Simulation summary

| Formula | Symmetry | System | lab value | Method | Result |
|---|---|---|---|---|---|
| MgCNi3 | Pm-3m | at 6 GPa | MgCNi3 (Pm-3m) at ambient pressure: plasma energy 2.11 eV (polycrystal, 300 K, Drude-Lorentz fit to infrared conductivity) | PBE | density of states within about 0.2 eV of the Fermi energy 0.862 states/eV per atom; direction-averaged Drude plasma frequency 3.365 eV; bulk resistivity × MFP, directional mean 11.12 10⁻¹⁶ Ω m² |
| MgMn4O8 | No. 166 | - | - | PBEsol | calculated bandgap 0.0 eV |
| GaAlB2N4 | No. 156 | pressurized to 2 GPa | - | r²SCAN+rVV10 | density of states within about 0.2 eV of the Fermi energy 0.333 states/eV per atom |
| RuPdGe2 | No. 31 | ε_biax = +0.75% in the (100) plane | - | r2SCAN | largest Pd–ligand distance in the first coordination shell 2.608 Å; strain along the (100) plane normal -0.775 % |
| PbSb2O6-type SrSb2O6 | No. 162 | ε_[0001] = -1%, uniaxial | unstrained SrSb2O6 (P-31m): volume 14.35 Å³/atom (294 K, diffraction) | PBEsol | average volume per atom 14 A^3/atom |
| CdMnHf2O6 | Pmc21 | - | - | r2SCAN | magnetic moment 0.0 Bohr magnetons per atom |
| monoclinic LaTaO4 | - | ε_[100] = +0.75%, uniaxial | LaTaO4 (monoclinic P21/c): a = 7.701, b = 5.561 Å (ceramic, powder XRD, on the paper's own axes) | PBEsol | unit-cell edge length a 7.685 Å; b lattice parameter 5.521 Å; unit-cell edge length c 7.780 Å; density 7.872 g/cc; average nearest-neighbor distance ⟨d_NN⟩ 2.032 Å; shortest O nearest-neighbour distance 1.927 Å |
| TiZr2NbSi4 | No. 47 | ε_biax = +1.2% in the (001) plane | - | PBEsol | density of states within about 0.2 eV of the Fermi energy 0.523 states/eV per atom; energy difference ΔE with respect to the unstrained lattice 2.090 meV/atom; mean biaxial stress (tension positive) 1.825 GPa |